DFT results

| formula | symmetry | system | theory | remark | work function φ [eV] | lab value |
|---|---|---|---|---|---|---|
| MgAl | Fd-3m | (001) face, 10.6 Å thin film | DFT (PBEsol) | doubtful: the k-mesh, or the interpolation on it, may be too coarse | 3.87 | - |
| ScVSi2 | Pmn21 | (100) face, 3.6 Å thin film | TPSS | - | 4.12 | - |
| CuAuSn | I4/mmm | (100) face, 8.1 Å thin film | r2SCAN meta-GGA | - | 4.40 | - |
| ordered Zr0.5Ti0.5Si | Pmn21 | (100) face, 5.5 Å thin film | DFT (PBEsol) | - | 3.93 | - |
| ordered Nb0.5Ta0.5C | P4/mmm | (110) face, 6.7 Å thin film | DFT (PBEsol) | - | 3.57 | - |
| InSn | C2/m | (010) surface, 6.8 Å film | WC | - | 3.89 | - |
| MnBi (manganese bismuth) | P63/mmc | (11-20) face, 8.4 Å thin film | WC | - | 4.12 | - |
| PtAl2 (platinum dialuminide) | - | (110) thin film, ~8 Å thick, outermost Al replaced by Ga | DFT (PBEsol) | - | 4.55 | - |
| TaN (tantalum mononitride) | - | (10-10) thin film, ~8 Å thick, outermost Ta replaced by V | DFT (PBE) | - | 3.21 | - |
| Nb2CN | P3m1 | (11-20) face, 8.1 Å thin film | DFT (PBE) | - | 3.89 | - |
| C | R-3m | sheet, 1 layer | DFT-LDA | - | 4.58 | C (graphene, P63/mmc): work function = 4.6 eV (monolayer) |
| ordered CdS0.5Se0.5 | P4/mmm | (110) face, 8.2 Å thin film | RPBE | - | 4.89 | - |